Simulation summary

According to optB88-vdW, CoPt<sub>2</sub>Cu<sub>4</sub> [#1] has a density of states within about 0.4 eV of the Fermi level of 0.749 states/eV per atom, a spin polarisation near the Fermi level of -51.78 % and a largest spin moment on one atom of 1.657 μB.
According to PBEsol, a neutral Sc vacancy (next to 6 Al, 2 In and 6 Sc) in Sc6InAl5 [Immm] (24-atom cell) has a density of states within about 0.4 eV of the Fermi level of 0.620 states/eV per atom.
At the PBEsol level, a neutral Cu-site vacancy in Cu<sub>6</sub>InO<sub>8</sub>Cl [#225] (32-site supercell) shows a density of states within about 0.4 eV of the Fermi level of 0.446 states/eV per atom.
As measured, TiCo2Al (Fm-3m) has an ordered moment of 0.35 μB (for Co). At the PBEsol level, Heusler TiCo<sub>2</sub>Al [#225] shows a density of states within about 0.4 eV of the Fermi level of 0.578 states/eV per atom, a spin polarisation near the Fermi level of 38.18 % and a largest spin moment on one atom of 0.573 μB.
According to TM, WNb<sub>6</sub> [#12] has a density of states within about 0.4 eV of the Fermi level of 1.252 states/eV per atom.
According to r2SCAN+rVV10, Zr<sub>3</sub>RhCu<sub>2</sub>Al<sub>3</sub> [#189] (remark: doubtful: the average over energy may be far from the value at the Fermi level itself, and can even change the other way) has a density of states within about 0.4 eV of the Fermi level of 0.682 states/eV per atom.
According to PBEsol, a neutral Al vacancy in Ca5Zn2Al [Fmmm] (32-atom cell) has a density of states within about 0.4 eV of the Fermi level of 0.920 states/eV per atom.
According to mTASK, W<sub>2</sub>Re<sub>2</sub>SSe<sub>7</sub> [#1] has a density of states within about 0.4 eV of the Fermi level of 0.360 states/eV per atom.
At the HSE06 level, CoAl<sub>3</sub> [#194] shows a density of states within about 0.4 eV of the Fermi level of 0.159 states/eV per atom.
According to PBEsol, Sn replacing As in TaNbCAs [#164] (1 of 8 replaced) has a density of states within about 0.4 eV of the Fermi level of 0.349 states/eV per atom.
According to PBEsol, Co substituting for Cu in SrCuO2 [Cmcm] (1 in 8) (remark: doubtful) has a density of states within about 0.4 eV of the Fermi level of 0.267 states/eV per atom, a spin polarisation near the Fermi level of -41.54 % and a net spin moment of the cell of 1.991 μB.
According to PBEsol, Fe replacing Ga in Ti<sub>2</sub>GaC MAX phase (1 of 8 replaced) has a density of states within about 0.4 eV of the Fermi level of 0.521 states/eV per atom, a spin polarisation near the Fermi level of -6.02 % and a largest spin moment on one atom of 2.438 μB.